First-principles data

When unstrained Hf2Ge (I4/mcm) is measured, a = 6.595 Å (polycrystal, powder X-ray diffraction). With GGA-PBE, we obtain for Hf2Ge (space group I4/mcm) (+2% biaxial strain in the (001) plane) a lattice constant a of 6.764 Å, a lattice constant c of 5.257 Å, a density of 11.86 g/cm³, a mean distance to the nearest neighbour of 2.794 Å, a shortest distance from Hf to its first shell of neighbours of 2.877 Å and a longest distance from Hf to its first shell of neighbours of 3.619 Å.